| formula | space group | case | theory | remark | result | experiment |
|---|---|---|---|---|---|---|
| MoRuAl4 | Cmmm | (100) surface, 9.1 Å film | PBE | - | density of electronic states g(E) within roughly 0.2 eV on either side of the Fermi level 0.876 states/eV per atom | - |
| SnGeS2Se2 | Pm, #6 | sheet, 3-layer-thick film | PBE0@PBE | doubtful | ionization potential 6.34 eV | - |
| α-quartz BeF2 | P3121 | neutral Be vacancy, 27-atom cell | PBE | - | total spin moment ms of the cell 2 Bohr magnetons; maximum local spin moment 0.419 Bohr magnetons | - |
| AuSrSi3(1 0 0) | I4mm, #107 | 6.7 Å thick layer | PBE | doubtful | density of electronic states g(E) within roughly 0.2 eV on either side of the Fermi level 0.524 states/eV per atom | - |
| ZnCdBr4 | C2/m, #12 | - | HSE06@PBE | - | calculated minimum direct energy gap 4.141 eV | - |
| SnWO4(1 0 0) | Cmmm, #65 | 10.2 Å thick layer | RPBE | doubtful: it includes the strain energy of another functional's geometry | specific surface energy 0.60 J m⁻² | - |
| CdCo2Si | P4/mmm, #123 | - | PBE | - | cell volume per atom 12.8 Å³/atom | - |
| Sc3InAlN5 | I4mm | (110) surface, 6.7 Å film | PBEsol | - | specific surface energy 1.09 J m⁻² | - |
| Mo3WTe2S6 | Pm, #6 | - | rev-vdW-DF2 | doubtful | electron effective mass 0.63 m_e | - |
| Ga2RuLi | - | (110) film, ~11 Å thick, outermost Ga replaced by In | RPBE | - | density of electronic states g(E) within roughly 0.2 eV on either side of the Fermi level 0.538 states/eV per atom | - |
| TlSe-type TlInTe2 | - | - | PBEsol | - | cell volume per atom 29.3 Å³/atom | volume 32.38 Å³/atom (diffraction) |
| CeBaO2F2 | R3m, #160 | - | PBE | - | lowest zone-center optical phonon frequency (negative if imaginary) 81.73 cm⁻¹ | - |